DFT results

crystal  space group  case  method  remark  result  experimental value
triclinic ZrTi<sub>2</sub>Si<sub>3</sub>O<sub>12</sub>  P1, #1  -  DFT (PBEsol)  -  calculated minimum direct band gap 4.153 eV  -
monoclinic NiPS<sub>3</sub>  C2/m, #12  -  hybrid DFT (HSE06)  -  calculated minimum direct band gap 2.985 eV; largest local magnetic moment (spin contribution) 1.496 μB  band gap 1.6 eV, ordered moment 1.05 μB (monoclinic layered honeycomb, for Ni, quoted from earlier experiment)
NaAuClBr  R3m  -  HSE06@PBE  -  calculated minimum direct band gap 1.073 eV  -
CrSe2  P63/mmc  -1% biaxial strain in the (0001) plane  PBE0  -  calculated minimum direct band gap 1.976 eV  CrSe2 (1H (trigonal prismatic) monolayer, P63/mmc): band gap 0.75 eV (monolayer, film, nanostructure, scanning tunneling spectroscopy)
TaNbN2  Cm  -  hybrid DFT (HSE06)  -  calculated minimum direct band gap 1.286 eV  -
CdZnTe2  P3m1  -3% biaxial strain in the (0001) plane  hybrid DFT (HSE06)  -  calculated minimum direct band gap 1.623 eV  -
orthorhombic Mo<sub>2</sub>S<sub>3</sub>Se  Pmm2, #25  -  LDA (VWN)  -  calculated minimum direct band gap 1.146 eV  -
Sc2Cd3SnO8  Cm  +1% uniaxial strain along [001]  DFT (r2SCAN)  -  calculated minimum direct band gap 1.636 eV  -
CuPt-ordered In<sub>2</sub>PAs  -  -  DFT (PBE)  doubtful: the gap is so narrow that the bands may be crossed or inverted  calculated minimum direct band gap 0.103 eV  -
tetragonal Zn<sub>3</sub>SSe<sub>2</sub>  I-4m2, #119  uniaxial [001] strain of -3%  PBE0@PBE  -  calculated minimum direct band gap 3.301 eV  -
monoclinic SnGeO<sub>2</sub>  P2<sub>1</sub>/m, #11  -  rev-vdW-DF2  -  calculated minimum direct band gap 1.894 eV  -
cubic cesium rubidium platinum chloride CsRbPtCl<sub>6</sub>  F-43m, #216  at 8 GPa  DFT (PBEsol)  -  calculated minimum direct band gap 1.294 eV  -